Calculated properties

crystal & space group & theory & volume [Å³/atom] & experiment \\
\hline
GaInF6 & R-3, rhombohedral & hybrid DFT (HSE06) & 14.0 & - \\
Cu3BiTe4 & Fmm2 & DFT (r2SCAN) & 28.6 & - \\
La2BiTe & R-3m & MACE-MPA-0 (machine-learned potential) & 35.6 & - \\
AlInSb2 & R3m, rhombohedral & DFT (r2SCAN) & 32.3 & - \\
CuO & I4/m, tetragonal & SevenNet-l3i5 (machine-learned potential) & 12.1 & CuO (C2/c): volume 10.13 Å³/atom (diffraction) \\
RhHfAs & P-62m, hexagonal & r²SCAN+D3(BJ)-ATM & 16.2 & - \\
Ni2B & I4/mmm, tetragonal & DFT (PBEsol) & 9.2 & Ni2B (I4/mcm): volume 8.82 Å³/atom (diffraction) \\
BiYAl2O6 & Cm, monoclinic & hybrid DFT (HSE06) & 11.6 & - \\
Zr2Sc2O7 & C2/m, monoclinic & optB88-vdW & 14.8 & - \\
SnMg3STe2Se & Cm, monoclinic & DFT (PBEsol) & 23.9 & - \\
SiSn & P-3m1, trigonal & hybrid DFT (HSE06) & 27.0 & - \\
V2NiCuO7 & Cc, monoclinic & MACE-MPA-0 (machine-learned potential) & 13.9 & - \\